DFT results

Zn₂Au₂Pd [R-3m], at 3 gigapascals by DFT-HSE06 -> V/N 15 Å³/atom
V5Ni [P2/m] by MEAM (force field) -> V/N 13 Å³/atom
SrSiF [R-3m] by DFT-r2SCAN -> V/N 20 Å³/atom
GaIn₃As₂P₂ [Pmm2] by DFT-PBEsol -> V/N 25 Å³/atom
LaIr3Ge2 [P6/mmm] by optB88-vdW -> V/N 18 Å³/atom
Nb₆CN₅ [P-6m2] by DFT-PBEsol -> V/N 11 Å³/atom
Al₂Cu₂IrPtTi₂ [P-4m2] by SG4 -> V/N 14 Å³/atom
GaAlCu₄S₆ [Cm] by HISS -> V/N 18 Å³/atom
MoTiHf₂N₄ [P2/m] by r²SCAN+SOC -> V/N 11 Å³/atom
Zr₂Ta [P6/mmm] by r²SCAN+D3(BJ)-ATM -> V/N 21 Å³/atom
LiCsGeF₆ [P312], -3% (0001) biaxial strain by DFT-PBEsol -> V/N 16 Å³/atom
orthorhombic perovskite TiMgO₃ [Pnma] by rigid-ion Morse (force field) -> V/N 10 Å³/atom; vs observed: TiMgO3 (R-3): volume = 10.25 Å³/atom (diffraction)
SiBr₄ [I-42m] by r²SCAN+D3(BJ) -> V/N 34 Å³/atom; vs observed: SiBr4 (P21/c): volume = 33.91 Å³/atom (147 K, diffraction)
BaSb₂O₆ [P4/mmm] by DFT-PBEsol -> V/N 14 Å³/atom; vs observed: BaSb2O6 (P-31m): volume = 15.59 Å³/atom (294 K, diffraction)
Li₄BaAs₂ [R-3m] by DFT-r2SCAN -> V/N 21 Å³/atom
Ge3Pb6C [R3m] by DFT-HSE06 -> V/N 31 Å³/atom
Au3BiSe4 [I-42m] by DFT-HSE06 -> V/N 28 Å³/atom
Ag3AlGa2Se6 [P31m] by DFT-HSE06 -> V/N 22 Å³/atom
CdYSn2 [P4/mmm] by PET-MAD-S 1.6 (machine-learned potential) -> V/N 25 Å³/atom
InNi₂Sc [Fm-3m] by SevenNet-0 (machine-learned potential) -> V/N 15 Å³/atom
Ti₅Rh₄Pt [P4/mmm] by DFT-PBEsol -> V/N 15 Å³/atom
RbKBr₂F₂ [I4mm] by DFT-PBEsol -> V/N 25 Å³/atom
AlBN₂ [R3m] by PET-MAD-S 1.6 (machine-learned potential) -> V/N 8 Å³/atom
In₂K₃Br₅ [I4/mmm] by PET-OMat-S (machine-learned potential) -> V/N 38 Å³/atom
SnTi₂S₃Se₃ [P3m1] by rVV10 -> V/N 23 Å³/atom
Al₂TiW₅ [P-4m2] by DFT-HSE06 -> V/N 15 Å³/atom
Au₃CaB [P-6m2] by vdW-DF-C09 -> V/N 17 Å³/atom
L10 VIr [P4/mmm], +1% biaxial strain in the (100) plane by OFR2 -> V/N 14 Å³/atom; vs observed: unstrained VIr (P4/mmm): volume = 13.79 Å³/atom (diffraction)
AlInS₂ [C2/c] by PET-OMAD-S (machine-learned potential) -> V/N 23 Å³/atom
WTa₃Si₂ [Fmm2] by TM -> V/N 15 Å³/atom
AuTi2As3 [P-4m2] by DFT (LDA) -> V/N 17 Å³/atom
GeSi₃C₃Sn [R3m] by OFR2 -> V/N 14 Å³/atom